Simulation summary

Within HSE06, a Ge substitutional on Te in wurtzite MgTe (P6₃mc) (1 in 18) (remark: doubtful: the run may have ended in a false, metastable or unconverged electronic or spin state) is found to have a computed largest energy gap near the Fermi level of 1.285 eV and a computed HOMO-LUMO gap of 0.000 eV. In the lab, undoped MgTe (β, wurtzite, P63mc) shows a band gap of 3.49 eV (direct).
Within HSE06, Nb substituting for Ta in ScGe2TaO8 (I-4) (1 in 4) is found to have a computed largest energy gap near the Fermi level of 4.662 eV and a computed HOMO-LUMO gap of 4.662 eV.
HMnOCl (Cmc2₁) was studied in PBEsol, where its computed largest energy gap near the Fermi level equals 1.970 eV and its computed HOMO-LUMO gap equals 1.970 eV.
Within TASK, a neutral Zn interstitial in Zn4S3Te (Amm2) (32-atom cell) is found to have a computed largest energy gap near the Fermi level of 1.635 eV and a computed HOMO-LUMO gap of 1.635 eV.
Se2Cl (C2/m) was studied in HSE06+D3(BJ), where its computed largest energy gap near the Fermi level equals 1.562 eV and its computed HOMO-LUMO gap equals 1.562 eV.
Within MS-PBEl, a Co substitutional on Mg in anti-bixbyite Mg₃N₂ (1 in 24) is found to have a computed largest energy gap near the Fermi level of 1.199 eV and a computed HOMO-LUMO gap of 1.199 eV. As measured, undoped Mg3N2 (Ia-3) has a band gap of 2.8 eV.
TaO2F (Ima2) was studied in HSE06, where its computed largest energy gap near the Fermi level equals 3.974 eV and its computed HOMO-LUMO gap equals 3.974 eV. As measured, TaO2F (Pm-3m) has an optical gap of 4.1 eV (powder, diffuse reflectance).
Within RS-DDH, a Bi substitutional on As (site 1 of 3) in B₆PAs₃Sb₂ (P3m1) (1 in 12) is found to have a computed largest energy gap near the Fermi level of 1.068 eV and a computed HOMO-LUMO gap of 1.068 eV.
ZrSi₂C₃ (Pmm2) was studied in HISS, where its computed largest energy gap near the Fermi level equals 1.258 eV and its computed HOMO-LUMO gap equals 1.258 eV.
Within HSE06, a C substitutional on N (site 1 of 3) in Y₂Sc₃InN₆ (C2) (1 in 18) (remark: doubtful: the k-mesh, or the interpolation on it, may be too coarse) is found to have a computed largest energy gap near the Fermi level of 1.106 eV.
A neutral Se monovacancy in Cs₂SeS₂ (Cmc2₁) (40-atom cell) was studied in HSE06, where its computed largest energy gap near the Fermi level equals 1.932 eV and its computed HOMO-LUMO gap equals 1.932 eV.
A Mn substitutional on Cr in CrAuF₆ (R-3) (1 in 4) was studied in HSE06 (remark: doubtful), where its computed largest energy gap near the Fermi level equals 0.667 eV.
A Ge substitutional on Ga (site 1 of 2) in InGaAlP₃ (Pm) (1 in 4) was studied in r2SCAN (remark: doubtful), where its computed largest energy gap near the Fermi level equals 0.703 eV.
KNbO3 (Pm) was studied in LDA, where its computed largest energy gap near the Fermi level equals 1.983 eV and its computed HOMO-LUMO gap equals 1.983 eV.
A Cl substitutional on S (site 3 of 5) in Zr₂Sn₃S₅Se₅ (P3m1) (1 in 15) was studied in PBE0-1/3 (remark: doubtful), where its computed largest energy gap near the Fermi level equals 0.939 eV, its net spin magnetic moment per cell equals 0.500 μ_B and its maximum atom-resolved spin moment equals 0.103 μ_B.
A P substitutional on As (6-fold site) in BaAs₂O₆ (C2/c) (1 in 8) was studied in HISS, where its computed largest energy gap near the Fermi level equals 6.522 eV and its computed HOMO-LUMO gap equals 6.522 eV.